Calculated properties

1. Al1 Au1 Ti1 (No. 194): r2SCAN density ρ 9.15 g/cm^3, formation energy with respect to competing phases -34 meV per atom, density of states at the Fermi energy 0.58 per eV per atom
2. La2MgIrO6 (P21/c), neutral O vacancy, O-rich: r2SCAN formation energy E_f 4.15 eV
3. Ir3 Y5 (221) (No. 130): r2SCAN workfunction 3.06 eV
4. Zr3SiO (Cmcm), (110) surface, slab: large: RPBE RPBE ΔE_ads(*H) -1.207 eV
5. Pr2FeRuSi2 (P-4m2): r2SCAN (remark: 4f moments left out) magnetization M 0.00 μ_B/atom
6. Ga1 La1 Te2 (131) (No. 63): r2SCAN+rVV10 E_surf 0.64 J m⁻²
7. Ag3 F7 In1 (No. 8): r2SCAN+rVV10 (remark: the magnetic order is undecided) maximum atomic magnetic moment μ_max 0.30 Bohr magnetons, saturation magnetization 0.08 T, energy of the lowest non-ferromagnetic order relative to the ferromagnetic state 2 meV per magnetic atom
8. Cu3 Pt5 (No. 166), interstitial He atom: r2SCAN (remark: with a doubt in its output) E_bind (single He interstitial) -2.77 eV
9. Cu6 Mg1 O8 (No. 225): r2SCAN bulk modulus K 148 GPa
10. α-SrSiO3 (C2/c), neutral O vacancy, O-rich: r2SCAN0 formation energy E_f 5.97 eV
11. Al7 O16 Sr6 (No. 220): r2SCAN average volume per atom 16.2 A^3/atom
12. La2ZnO4 (Pnma): r2SCAN rigidity modulus 39 GPa, Young's modulus 103 GPa
13. Co3 Ga2 Ge2 (101) (No. 71): r2SCAN+rVV10 E_surf 1.49 J m⁻²
14. Cs1 Ho1 K2 O8 P2 (No. 164): HSE06 (remark: 4f levels left out) computed energy gap 6.94 eV
15. Sr3Nb2O8 (R-3m): r2SCAN density ρ 4.70 g/cm^3, formation energy with respect to competing phases 62 meV per atom, cohesive energy of the solid 6.29 eV atom⁻¹
16. Cd1 Hg2 S1 Te2 (No. 36), neutral vacancy on the Hg sublattice, Hg-rich chemical potentials: r2SCAN+rVV10 formation energy E_f 1.61 eV
17. Pt3 Ta1 (100) (No. 11): r2SCAN E_surf 2.04 J m⁻²
18. Bi3 In5 O12 (No. 230): HSE06 average volume per atom 14.4 A^3/atom
19. Bi3 Sr4 (100) (No. 220): RPBE RPBE ΔE_ads(*N) 1.47 eV
20. Cu2 Se2 Si1 Te2 Zn1 (No. 5): HSE06 valence band complexity factor Nv*K* from HSE06 0.9, smallest eigenvalue of the HSE06 hole effective mass tensor 0.44 m₀, largest principal hole effective mass (HSE06) 0.87 m₀, minimum same-k energy spacing between the topmost valence band and the next near the valence band maximum in HSE06 0.07 eV, assured HSE06 complexity factor for holes 0.9, assured HSE06 hole DOS effective mass 0.52 m₀
21. Ga1 S6 Sm3 (No. 36): r2SCAN formation energy -2.02 eV atom⁻¹
22. Co4 Fe5 Ge1 (100) (No. 12): RPBE RPBE ΔE_ads(*H) -0.39 eV, CH₃ adsorption energy (RPBE) 0.51 eV, RPBE ΔΔE_ads (H − CH₃) -0.89 eV
23. black zinc diphosphide, In incorporated on the P sublattice: the study of a defect (r2SCAN, against HSE06's band edges) defect formation enthalpy at mid-gap EF under the growth conditions most favourable to the defect 1.49 eV
24. N1 Ti2 Zn1 (No. 194): PBEsol rigidity modulus 99 GPa, Young's modulus 244 GPa
25. Cu2ZnGeTe2S2 (C2), neutral Te vacancy, Te-rich: HSE06 formation energy E_f 1.45 eV
26. C3 Sc2 Ta2 (No. 12): r2SCAN rigidity modulus 132 GPa, Young's modulus 316 GPa
27. cinnabar (HgS) (P3221), (10-10) surface: r2SCAN+rVV10 E_surf 0.33 J m⁻²
28. Cr1 Pb15 Te16 (No. 229): HSEsol magnetization M 0.12 μ_B/atom
29. Ba7 Na1 O32 Sr8 (No. 1): r2SCAN0 average volume per atom 15.3 A^3/atom
30. N5 Y4 Zr1 (001) (No. 87): r2SCAN adsorption energy of intact H₂ (r²SCAN) -0.11 eV
31. KBiS2 (R-3m): HSE06 computed min. direct gap 2.46 eV, computed band gap including spin-orbit coupling 1.53 eV; vs observed: optical gap = 1.55 eV (at room temperature, by diffuse reflectance, on a powder); KBiS2 (alloy, Fm-3m): band gap = 1.23 eV (diffuse reflectance)
32. Ta5 W1 (No. 12): r2SCAN+rVV10 bulk modulus K 221 GPa